Simulation summary

DFT-PBEsol run on Ni3Cu3Ti4 [Cmmm], 1:1 superlattice finished: average volume per atom = 12.9 A^3/atom
DFT-r2SCAN run on PdHf4 [I4/mmm] finished: average volume per atom = 20.5 A^3/atom
PET-OMat-S (machine-learned potential) run on tetrataenite (FeNi) finished: average volume per atom = 11.2 A^3/atom [lab value: volume 11.49 Å³/atom (diffraction)]
PET-OMat-S+D3(BJ) (machine-learned potential) run on Y4C2SeS [R3m], 1 + 1 superlattice finished: average volume per atom = 19.2 A^3/atom
DFT-HSE06 run on cubic BAs finished: average volume per atom = 13.6 A^3/atom [lab value: volume 13.63 Å³/atom (diffraction)]
SOGGA11 run on Al2Co2SiGe [P4/nmm], 2:2 superlattice finished: average volume per atom = 14.3 A^3/atom
DFT-PBEsol run on Al2PdNiTc2Ti2 [P-4m2], 2:2 superlattice finished: average volume per atom = 13.7 A^3/atom
SevenNet-l3i5 (machine-learned potential) run on GaInSc4S2 [P-3m1], 2:2 superlattice finished: average volume per atom = 20.1 A^3/atom
DFT-r2SCAN run on PbIn2ZnSr [I4mm] finished: average volume per atom = 27.6 A^3/atom
DFT-PBEsol run on Sc3LaAs2P2 [Cmmm], 1:1 superlattice finished: average volume per atom = 21.1 A^3/atom
DFT-PBEsol run on RhTa [Pmma] finished: average volume per atom = 15.5 A^3/atom
DFT-PBEsol run on NiCoPt6Fe4 [P4/mmm], 1:1 superlattice finished: average volume per atom = 13.2 A^3/atom
DFT-r2SCAN run on Mo2RhCu5 [Amm2] finished: average volume per atom = 12.9 A^3/atom
DFT-PBEsol run on BiCu2Ca2Sb [P-4m2], 2:2 superlattice finished: average volume per atom = 22.9 A^3/atom
BLYP run on delafossite AlCuO2 [R-3m] finished: average volume per atom = 10.6 A^3/atom [lab value: volume 10.04 Å³/atom (diffraction)]
PET-OMat-S (machine-learned potential) run on Mg4CaBaSb4 [Cmme], 2:2 superlattice finished: average volume per atom = 30.0 A^3/atom
PET-OMat-S (machine-learned potential) run on Ga2CuCo2Ti [Amm2] finished: average volume per atom = 12.9 A^3/atom
DFT-PBEsol run on Ni6MoNb [P-6m2], 1:1 superlattice finished: average volume per atom = 11.7 A^3/atom
PET-OMat-S (machine-learned potential) run on Mo2Pd3Au3 [Pmmn], 2 + 2 superlattice finished: average volume per atom = 16.1 A^3/atom
DFT-PBEsol run on VBi2SbO8 [I-4], 1:1 superlattice finished: average volume per atom = 13.1 A^3/atom
DFT-r2SCAN run on Sc6AsPS4 [Pmmn], 2:2 superlattice finished: average volume per atom = 18.5 A^3/atom
DFT-PBEsol run on GaAlCu3NiHf2 [P3m1], 2:2 superlattice finished: average volume per atom = 14.6 A^3/atom
EAM (force field) run on AlTiW2Ta4 [P4/mmm], 2:2 superlattice (remark: doubtful: it relaxed to a cell whose proportions differ from the given one's by over 8%) finished: average volume per atom = 17.4 A^3/atom
PET-MAD-S 1.6 (machine-learned potential) run on WMoO6 [P3], 1:1 superlattice finished: average volume per atom = 12.2 A^3/atom